Cu3 Sb1, (100) film, approximately 9 Å thick / r²SCAN / density of states within about 0.2 eV of the Fermi level 0.210 states/eV per atom
orthorhombic In1 Sb1(010) (Pmmn), 11.7 Å thin film / GGA-PBEsol / density of states within about 0.2 eV of the Fermi level 0.430 states/eV per atom
δ′-LiAl3(111), 16.3 Å thin film / PBE+D3 (remark: doubtful) / density of states within about 0.2 eV of the Fermi level 0.411 states/eV per atom
α-WSi2 / LDA / density of states within about 0.2 eV of the Fermi level 0.086 states/eV per atom
cubic Cu1 Li1 Pd2(110) (Fm-3m), 4.2 Å thin film / GGA-PBE (remark: doubtful) / density of states within about 0.2 eV of the Fermi level 0.601 states/eV per atom
L12 PtAu3(111), 7.0 Å thin film / r²SCAN (remark: doubtful: the k-mesh, or the interpolation on it, may be too coarse) / density of states within about 0.2 eV of the Fermi level 0.359 states/eV per atom
trigonal Al2 Ca1 Si2(11-20) (P-3m1), 6.2 Å thin film / GGA-PBEsol / density of states within about 0.2 eV of the Fermi level 0.282 states/eV per atom
1T-TaS2 (P-3m1), sheet, 4 layers / SCAN / density of states within about 0.2 eV of the Fermi level 0.470 states/eV per atom
marcasite CrSb2(001), 4.7 Å thin film / GGA-PBE / density of states within about 0.2 eV of the Fermi level 0.457 states/eV per atom / spin polarisation near the Fermi level 47.24 % / largest spin moment on one atom 3.904 μB
orthorhombic ordered W0.5Mo0.5Si2(110) (Cmme), 5.9 Å thin film / GGA-PBEsol / density of states within about 0.2 eV of the Fermi level 0.446 states/eV per atom
cubic Bi1 Ho1 (Fm-3m) / r²SCAN / density of states within about 0.2 eV of the Fermi level 0.652 states/eV per atom / mean Fermi velocity 1.112 10⁵ m/s / spin polarisation near the Fermi level -74.92 % / largest spin moment on one atom 3.796 μB; vs measured: ordered moment = 10.3 μB (tetragonally distorted rock-salt, antiferromagnetic, single crystal, for Ho, single-crystal neutron diffraction refinement)
CsCl-type FeRh(110), 6.3 Å thin film / RPBE / density of states within about 0.2 eV of the Fermi level 0.761 states/eV per atom / spin polarisation near the Fermi level -58.07 % / largest spin moment on one atom 3.287 μB
trigonal Al2 Zn1(10-10) (P-3m1), 7.3 Å thin film / PBE+D3 / density of states within about 0.2 eV of the Fermi level 0.427 states/eV per atom
hexagonal N2 Ta1 W1 (P-6m2) / GGA-PBE / density of states within about 0.2 eV of the Fermi level 0.419 states/eV per atom / mean Fermi velocity 5.576 10⁵ m/s
orthorhombic C1 Si2(010) (C222_1), 11.0 Å thin film / BLYP (remark: doubtful: the cells may differ in a second way, such as a distortion that only some of them made, so their differences needn't come from the stated change) / density of states within about 0.2 eV of the Fermi level 0.214 states/eV per atom
β-FeB / LDA / density of states within about 0.2 eV of the Fermi level 0.830 states/eV per atom / spin polarisation near the Fermi level -65.68 % / largest spin moment on one atom 1.309 μB; vs measured: ordered moment = 1.1 μB (for Fe, 4 K, magnetisation)
orthorhombic As1 In1 Pd2(100) (Pmn2_1), 3.5 Å thin film / LDA / density of states within about 0.2 eV of the Fermi level 0.664 states/eV per atom
cubic Pd1 Se2(001) (Pa-3), 12.2 Å thin film / LDA / density of states within about 0.2 eV of the Fermi level 0.458 states/eV per atom
SnCuO2 (P4mm) / rVV10 (remark: doubtful) / density of states within about 0.2 eV of the Fermi level 0.358 states/eV per atom
tr3-CaSi2(10-11), 9.7 Å thin film / GGA-PBE / density of states within about 0.2 eV of the Fermi level 0.538 states/eV per atom
tetragonal Al2 Cu1 Ni1(110) (P4/mmm), 6.2 Å thin film / revPBE / density of states within about 0.2 eV of the Fermi level 0.423 states/eV per atom
ε-Ti2N(001), 4.6 Å thin film / r²SCAN / density of states within about 0.2 eV of the Fermi level 0.967 states/eV per atom
B2 IrAl (Pm-3m) / r²SCAN (remark: doubtful) / density of states within about 0.2 eV of the Fermi level 0.204 states/eV per atom
Ti2Ga (P63/mmc), (10-10) surface, 7.8 Å film / GGA-PBEsol / density of states within about 0.2 eV of the Fermi level 1.607 states/eV per atom
rock-salt LaP (Fm-3m), (001) surface, 15.1 Å film / GGA-PBEsol (remark: doubtful) / density of states within about 0.2 eV of the Fermi level 0.062 states/eV per atom
orthorhombic CrB / LDA / density of states within about 0.2 eV of the Fermi level 0.671 states/eV per atom / mean Fermi velocity 3.392 10⁵ m/s
Ru2Al3 (I4/mmm) / GGA-PBEsol / density of states within about 0.2 eV of the Fermi level 0.275 states/eV per atom
cubic Ge1 Pd1 Y1(110) (F-43m), 4.5 Å thin film / r²SCAN / density of states within about 0.2 eV of the Fermi level 0.824 states/eV per atom
orthorhombic Mo2 Nb1(010) (Fmmm), 11.3 Å thin film / GGA-PBE / density of states within about 0.2 eV of the Fermi level 0.729 states/eV per atom
cubic Au3 Cu1(111) (Pm-3m), 9.2 Å thin film / GGA-PBE (remark: doubtful) / density of states within about 0.2 eV of the Fermi level 0.275 states/eV per atom
orthorhombic Fe1 Ni1(001) (Pmma), 12.9 Å thin film / r²SCAN / density of states within about 0.2 eV of the Fermi level 0.592 states/eV per atom / spin polarisation near the Fermi level -50.16 % / largest spin moment on one atom 3.150 μB
Ti2PdZn (P4/mmm) / rev-vdW-DF2 / density of states within about 0.2 eV of the Fermi level 1.038 states/eV per atom / mean Fermi velocity 2.746 10⁵ m/s